Calculations on Pd$_{2}$CrO$_{4}$ (palladium chromium oxide) (Fd-3m) with PBE+U yield an average volume per atom of 12.2 Å3/atom. Calculations on LiAgPbN$_{2}$ (lithium silver lead nitride) (P-4m2) with HSE06 yield a calculated energy band gap of 0.00 eV. With LDA, we obtain for a sheet of Ge2SSe (+0.5% uniaxial strain in its plane, at right angles to a shortest lattice vector) a strain energy E$_{s}$ of 0.038 meV/atom and a σ$_{2D}$ (uniaxial, tensile positive) of 0.110 N/m. In the lab, CaF2 (Fm-3m) shows a highest zone-centre phonon of 320 cm⁻¹ (fluorite, Raman spectroscopy). With PBEsol, we obtain for calcium fluoride (Fm-3m) (remark: without LO-TO splitting) an ω$_{max}$(Γ) of 319 cm^-1. With HSE06, we obtain for Cu$_{2}$InGaO$_{4}$ (copper indium gallium oxide) (Imm2) a calculated direct band gap of 2.075 eV. Calculations on CdZn5S6 (P3m1) with PBEsol yield a unit cell dimension a of 3.827 angstrom, a unit cell dimension c of 18.98 angstrom, a volumetric mass density of 4.357 g/cm3, a mean distance to the closest neighbouring atom of 2.334 angstrom, a shortest bond length from Zn to its first coordination sphere of 2.311 angstrom and a longest center-to-vertex distance in the Zn coordination polyhedron of 2.337 angstrom. With LDA, we obtain for Sr$_{2}$ZrRuO$_{6}$ (strontium zirconium ruthenium oxide) (I4/m) (-2% biaxial strain in the (001) plane) a net spin moment of 0.20 μ_B/atom. Calculations on ZrNb$_{2}$MoN$_{4}$ (zirconium niobium molybdenum nitride) (P-3m1) with PET-OMAD-S (machine-learned potential) yield a lowest optical phonon frequency at Γ (imaginary shown as negative) of 116.1 cm^-1. Experiment gives unstrained SiC (hexagonal, P63mc) a band gap of 3.26 eV. With HSE06@PBE, we obtain for 19H-silicon carbide (+4.5% uniaxial strain along [0001]) a calculated energy band gap of 2.71 eV. Calculations on rock-salt KBr (Fm-3m) (at 3 GPa) with LDA yield a directionally averaged hole effective mass (harmonic mean) of 0.927 m₀. Calculations on HfZrTi$_{2}$O$_{8}$ (hafnium zirconium titanium oxide) (Cm) (-1% uniaxial strain along [010]) with PET-OMAD-S (machine-learned potential) yield a strain energy E$_{s}$ of 0.842 meV/atom and a uniaxial stress (tension positive) of -2.070 GPa. With PBE, we obtain for Ni$_{3}$Cu$_{3}$Sn$_{2}$ intermetallic (Pmm2) a unit cell dimension a of 4.311 angstrom, a b-axis lattice constant of 5.436 angstrom, a unit cell dimension c of 4.678 angstrom, a volumetric mass density of 9.152 g/cm3, a mean distance to the closest neighbouring atom of 2.614 angstrom and a shortest bond length from Cu to its first coordination sphere of 2.554 angstrom. With GFN1-xTB (tight binding), we obtain for GaB$_{5}$N$_{4}$P$_{2}$ (Amm2) an average volume per atom of 12.1 Å3/atom. With PW91, we obtain for MnCuAsBr (P3m1) (at 4 GPa) a DOS within ~0.2 eV of E$_{F}$ of 0.489 states/eV per atom, an average Fermi velocity of 3.195 10⁵ m/s, a spin polarization near the Fermi level of 1.66 % and a maximum spin magnetic moment on a single atom of 3.516 μB. Calculations on Tl$_{3}$VSe$_{4}$ (thallium vanadium selenide) (I-43m) with revTPSS yield an average volume per atom of 29.0 Å3/atom. With PBEsol, we obtain for Sc$_{2}$InN$_{3}$ (scandium indium nitride) (P-3m1) a unit cell dimension a of 3.216 angstrom, a unit cell dimension c of 7.765 angstrom, a volumetric mass density of 5.889 g/cm3 and a mean distance to the closest neighbouring atom of 2.246 angstrom.